Computed values

At the PBE+D3(BJ) level, Sb substituting for Nb in hexagonal NbMo3Se8 (P-6m2, no. 187) (1 in 4) shows a density of states within about 0.4 eV of the Fermi energy of 0.178 states/eV per atom. According to HSE06@PBE, the (001) surface of InNbO4 (P2/c) (5.2 Å film) has an E_vac − E_VBM of 8.21 eV. According to DFT-LDA, orthorhombic ordered Zr0.5Hf0.5O2 (010) (Pmmn, no. 59) (5.3 Å film) has an E_vac − E_VBM of 4.89 eV. According to PET-MAD-S 1.6+D3(BJ) (machine-learned potential), an atomically thin sheet of rhombohedral B4N3P (R-3m, no. 166) (1 layer) has a cleavage energy Ecl of 0.26 J/m2. At the DFT (PBE) level, a neutral Al vacancy (site 3 of 5) in rhombohedral ordered AlP0.4As0.6 (R3m, no. 160) (70-atom cell, from the pure elements) shows a defect formation enthalpy ΔHf of 4.85 eV. At the LAK level, an atomically thin sheet of SnPt2S2Se4 shows an E_form of -0.43 eV/atom. According to vdW-DF-cx, cubic SrBi3 (111) (Pm-3m, no. 221) (11.5 Å film) has a surface energy of 0.62 J/m2. At the r2SCAN meta-GGA level, an atomically thin sheet of V2MoO8 shows an a-axis length of 3.607 Å, a unit-cell parameter b of 18.53 Å, an average nearest-neighbor distance of 1.708 Å and a z_max − z_min of the atomic positions of 4.276 Å. At the PBE+D3(BJ) level, a thin film exposing the (11-20) face of ZnSe (zinc selenide) (about 8 Å thick, with Te for the outermost Se) shows an E_vac − E_VBM of 5.57 eV. According to DFT (PBE), the (001) surface of Fe2Co3 (I4/mmm) (7.1 Å film) has a net magnetic moment μ of 2.13 Bohr magnetons per atom. At the MACE-MPA-0 (machine-learned potential) level, a neutral O vacancy (site 8 of 8) in triclinic ordered ZnIn0.5Al1.5O4 (P1, no. 1) (28-atom cell, from the pure elements) shows a defect formation enthalpy ΔHf of 4.53 eV. At the DFT (PBE) level, a (110) film of NiAl (about 12 Å thick, with Fe for the outermost Al) shows an average nearest-neighbor distance of 2.467 Å, a z_max − z_min of the atomic positions of 10.26 Å and a nearest-neighbor distance between a substituted site and the rest of the film of 2.490 Å. At the PBE+D3(BJ) level, an atomically thin sheet of monoclinic InAlS3 (Cm, no. 8) (2 layers) (remark: doubtful) shows an electron affinity (EA) of 5.35 eV. At the DFT-LDA level, Si substituting for Ga (site 2 of 3) in trigonal ordered In0.25Ga0.75S (P3m1, no. 156) (1 in 12) (remark: doubtful) shows a net spin magnetic moment per cell of 0.012 Bohr magnetons and a highest spin moment of any atom of 0.002 Bohr magnetons. According to DFT (PBEsol), trigonal ordered Ga0.5Al0.5Sb (11-20) (P3m1, no. 156) (8.7 Å film) has an E_vac − E_VBM of 4.93 eV. At the HSE06 hybrid DFT level, trigonal Sc3C2F (11-20) (P-3m1, no. 164) (8.3 Å film) shows a theoretical electronic band gap of 1.11 eV. At the revPBE+D3(BJ) level, a thin film exposing the (010) face of Ga2Se3 (gallium(III) selenide) (about 12 Å thick) shows an electron affinity (EA) of 3.92 eV. According to PET-OMat-S (machine-learned potential), In substituting for Hg in stannite Cu2HgGeS4 (under +1.5% of biaxial strain in the (001) plane, 1 in 4) has an energy of substitution of -0.37 eV. At the SCAN level, Sb substituting for Se (site 3 of 3) in a sheet of Hf2SnS3Se3 (1 in 9) (remark: doubtful) shows a WF of 5.56 eV. At the DFT (PBEsol) level, the (11-20) surface of CoPtCu (P3m1) (5.3 Å film) shows a WF of 4.79 eV. At the PET-OMAD-S (machine-learned potential) level, rhombohedral ordered Cd0.2Zn0.8Se (11-20) (R3m, no. 160) (8.1 Å film) shows a surface energy of 0.35 J/m2. At the BLYP level, a neutral N vacancy (next to 3 Al and 1 Ga) in rhombohedral ordered Ga0.5Al0.5N (R3m, no. 160) (28-atom cell) shows a net spin magnetic moment per cell of 0.983 Bohr magnetons and a highest spin moment of any atom of 0.181 Bohr magnetons. At the DFT (PBEsol) level, monoclinic RhCoPt2 (010) (C2/m, no. 12) (5.4 Å film) shows a WF of 5.12 eV. According to HSE06 hybrid DFT, rhombohedral ordered Cd0.2Hg0.2Zn0.6S (11-20) (R3m, no. 160) (7.8 Å film) has a theoretical lowest direct bandgap of 2.722 eV. According to r2SCAN meta-GGA, a neutral Hf-on-Zr antisite in ZrHfN2 (P4/mmm) (32-atom cell) has a density of states within about 0.4 eV of the Fermi energy of 0.290 states/eV per atom. At the PW91 level, fcc rhodium (111) (10.9 Å film) shows a WF of 5.18 eV. In the lab, it shows a work function of 5.4 eV (fcc, (111) face). According to PET-OMAD-S (machine-learned potential), orthorhombic NbWMoSi6 (Fmm2, no. 42) has a volume per atom of 13.7 Å³ per atom. According to DFT-LDA, trigonal Sc2Ge2S5 (P-3m1, no. 164) has a volume per atom of 19.4 Å³ per atom. According to DFT (PBEsol), Zn substituting for Ni (12-fold site) in tetragonal Ni6TlAlN2 (P4/mmm, no. 123) (8.33% Zn) has a density of states within about 0.4 eV of the Fermi energy of 0.511 states/eV per atom. At the DFT (PBE) level, a neutral O vacancy (site 2 of 2) in tetragonal BaYCu2O5 (P4/mmm, no. 123) (36-atom cell) (remark: doubtful) shows a density of states within about 0.4 eV of the Fermi energy of 0.351 states/eV per atom. According to DFT (PBEsol), monoclinic ordered Zr0.5Ti0.5O2 (P2_1, no. 4) has an average distance between Zr and its 7 nearest neighbours of 2.133 Å. At the revPBE+D3(BJ) level, an atomically thin sheet of rhombohedral GaS (gallium(II) sulfide) (R-3m, no. 166) (1 layer) shows an electron affinity (EA) of 3.57 eV.